{"formula": "Gd₃Co₂Zn", "sg": "#123", "case": "in the Lu₃Co₂Zn lattice", "xc": "HISS", "average DOS within approximately ±0.2 eV of the Fermi level [states/eV per atom]": 0.495, "degree of spin polarisation around EF [%]": 14.12, "largest atomic spin magnetic moment [Bohr magnetons]": 6.909}
{"formula": "Co2In", "sg": "C2/m", "xc": "GGA-PBEsol", "volume per atom [Å^3/atom]": 13.6}
{"formula": "MnPt₂Sb", "sg": "#225", "xc": "r²SCAN", "average DOS within approximately ±0.2 eV of the Fermi level [states/eV per atom]": 0.447, "⟨vF⟩ [10⁵ m/s]": 6.409, "degree of spin polarisation around EF [%]": -6.11, "largest atomic spin magnetic moment [Bohr magnetons]": 4.194}
{"formula": "α-W", "case": "uniaxial strain ∥ [110]: -0.5%", "xc": "HSE06", "calculated VBM–CBM gap [eV]": 0.00, "expt.": "unstrained W (Im-3m): band gap = 0 eV (a metal, no gap)"}
{"formula": "InSb", "sg": "Cmcm", "xc": "OFR2", "volume per atom [Å^3/atom]": 27.7, "expt.": "InSb (F-43m): volume = 33.98 Å³/atom (diffraction)"}
{"formula": "Ag₃HfF₇", "sg": "#8", "case": "uniaxial strain ∥ [100]: -1.2%", "xc": "r²SCAN", "lattice constant a [Å]": 7.622, "cell length b [Å]": 7.600, "cell parameter along the c axis [Å]": 6.217, "mass density [g/cm³]": 6.717, "average nearest-neighbor distance ⟨dNN⟩ [Å]": 2.127, "shortest Ag nearest-neighbour distance [Å]": 2.270}
{"formula": "Hf₂Cu₂PbSiAs₂", "sg": "#115", "xc": "r²SCAN", "c33 [GPa]": 174.2, "c44 [GPa]": 57.02, "polycrystalline Poisson's ratio ν (Hill average)": 0.274, "speed of sound (longitudinal, polycrystalline) [km/s]": 4.459, "transverse sound velocity vt of the polycrystalline aggregate [km/s]": 2.488, "ΘD (elastic) [K]": 318.7}
{"formula": "Sr5Bi2OSe", "sg": "P4/mmm", "xc": "r²SCAN", "average electron effective mass [mₑ]": 0.25}